Computed values

| crystal | space group | system | functional | remark | top zone-centre optical mode [cm⁻¹] | observed |
|---|---|---|---|---|---|---|
| GaP (gallium monophosphide) | - | keeping the GaAs lattice | PBEsol | without LO-TO splitting | 306 | unstrained GaP (F-43m): highest zone-centre phonon = 364.2 cm⁻¹ (far-infrared ellipsometry) |
| TaAs2 (tantalum diarsenide) | I4/mmm | - | PET-MAD-S 1.6 (machine-learned potential) | without LO-TO splitting | 216 | TaAs2 (C2/m): highest zone-centre phonon = 286 cm⁻¹ (by Raman scattering, on a single crystal) |
| InGa2Sb3 | I-4m2 | - | PET-OMAD-S+D3(BJ) (machine-learned potential) | without LO-TO splitting | 216 | - |
| W2NbSi6 | C2/m | - | PET-OMat-S (machine-learned potential) | without LO-TO splitting | 413 | - |
| Al3NP2 | P3m1 | - | PBEsol | without LO-TO splitting | 668 | - |
| AlGaN2 | R-3m | - | PBE | without LO-TO splitting | 665 | - |
| Li2BiNbO6 | R-3 | - | SevenNet-0 (machine-learned potential) | without LO-TO splitting | 695 | - |
| ZrSSe | P3m1 | - | PET-OMAD-S+D3(BJ) (machine-learned potential) | without LO-TO splitting | 323 | - |
| BaK2S2 | P-3m1 | - | PET-OMAD-S+D3(BJ) (machine-learned potential) | without LO-TO splitting | 207 | - |
| Hg2Be3S2Se3 | R3m | - | PET-OMat-S (machine-learned potential) | without LO-TO splitting | 584 | - |
| AlScO3 | Pm-3m | - | PET-OMat-S (machine-learned potential) | without LO-TO splitting | 838 | - |
| Al4NPAs2 | R3m | - | GFN1-xTB (tight binding) | without LO-TO splitting | 568 | - |
| Sr2ZrTiO6 | P4/mmm | P = 15 GPa | rigid-ion Morse (force field) | without LO-TO splitting | 1102 | - |
| hexagonal delafossite copper scandium oxide | - | - | PBEsol | without LO-TO splitting | 740 | - |
| ZrN (zirconium(III) nitride) | P6_3/mmc | +1% strain along the [0001] axis, no transverse cell relaxation | PBEsol | without LO-TO splitting | 446 | - |
| TiN (titanium(III) nitride) | - | ε_[110] = -0.5%, uniaxial | PBEsol | without LO-TO splitting | 543 | - |